{"compound": "In3PAsSb", "space_group": "Cm", "system": "(010) slab, 8.7 Å thin film", "method": "DFT (PBE)", "E_vac − E_CBM [eV]": 3.90}
{"compound": "NiSi", "space_group": "Pmmn", "system": "(010) slab, 11.4 Å thin film", "method": "r²SCAN+rVV10", "remark": "doubtful: it includes the strain energy of another functional's geometry", "γ_surf [J/m2]": 2.06}
{"compound": "MgCdTe2", "space_group": "P3m1", "system": "Cl substituting for Te (next to 3 Cd and 1 Mg), 1 in 18", "method": "DFT (PBE)", "a-axis lattice constant [Å]": 4.649, "c [Å]": 7.572, "doped-site bond distance d_avg, averaged over the 4 nearest neighbours [Å]": 2.870, "atomic volume change ΔΩ/Ω_0 [%]": 0.189}
{"compound": "RbKAl2F8", "space_group": "Cmmm", "method": "rSCAN", "remark": "doubtful: it includes the strain energy of another functional's geometry", "formation enthalpy [eV/atom]": -3.64}
{"compound": "BaSrTi2O6", "space_group": "R3m", "method": "DFT (PBEsol)", "volume per atom [Å³/atom]": 12.3}
{"compound": "ferroelectric LiTaO3", "system": "(11-20) slab, 10.4 Å thin film", "method": "DFT (PBEsol)", "VBM depth below vacuum [eV]": 6.84}
{"compound": "NbMoS4", "space_group": "P-6m2", "system": "substitutional Sb impurity at the S site (Sb(S)) (next to 3 Nb), with 25% antimony", "method": "WC", "near-Fermi-level density of states (DOS, window half-width ≈ 0.4 eV) [states/eV per atom]": 0.259}
{"compound": "MoGeSi", "space_group": "I4mm", "system": "neutral missing Ge atom (v(Ge)), 27-site supercell, all Δμ = 0 relative to the elemental phases", "method": "PET-OMAD-S (machine-learned potential)", "E_form [eV]": 1.89}
{"compound": "In2AlGaO6", "space_group": "R3", "method": "DFT (PBEsol)", "compression modulus [GPa]": 195}
{"compound": "Ni2Cu3", "space_group": "Immm", "system": "(001) surface, 6.2 Å film", "method": "vdW-DF-C09", "work function Φ [eV]": 4.80}
{"compound": "SnGeSb2Se2Te3", "space_group": "Cm", "system": "substitutional Pb impurity at the Sb site (Pb(Sb)) (next to 2 Se and 4 Te), with 25% lead", "method": "DFT (PBE)", "computed electronic gap between occupied and empty levels [eV]": 0.000, "computed largest eigenvalue gap in the neighborhood of the Fermi level [eV]": 0.214}
{"compound": "antifluorite Mg2Sn", "system": "(110) slab, 11.9 Å thin film", "method": "r2SCAN meta-GGA", "computed VBM–CBM gap [eV]": 0.22, "lab value": "bulk Mg2Sn (Fm-3m): band gap = 0.2 eV"}
{"compound": "Co2Pd", "space_group": "I4/mmm", "system": "(110) slab, 5.6 Å thin film", "method": "DFT (PBE)", "mean nearest-neighbour distance [Å]": 2.443, "extent of the slab's atomic coordinates along the surface normal [Å]": 3.984, "separation of the closest pair of atoms [Å]": 2.325}
{"compound": "CoNiGeSi", "space_group": "P2_1/m", "system": "(010) slab, 8.1 Å thin film", "method": "DFT (PBE)", "work function Φ [eV]": 4.57}
{"compound": "monoclinic LiBO2", "system": "neutral missing O atom (v(O)) (4-fold site), supercell size: 32 atoms", "method": "DFT (PBEsol)", "computed largest eigenvalue gap in the neighborhood of the Fermi level [eV]": 2.885, "computed electronic gap between occupied and empty levels [eV]": 2.885, "lab value": "undoped LiBO2 (P21/c): optical gap = 7.56 eV (vacuum-UV transmission cutoff)"}
{"compound": "YNi2B2C", "space_group": "I4/mmm", "system": "(100) slab, 3.5 Å thin film", "method": "DFT (PBE)", "γ_surf [J/m2]": 2.06}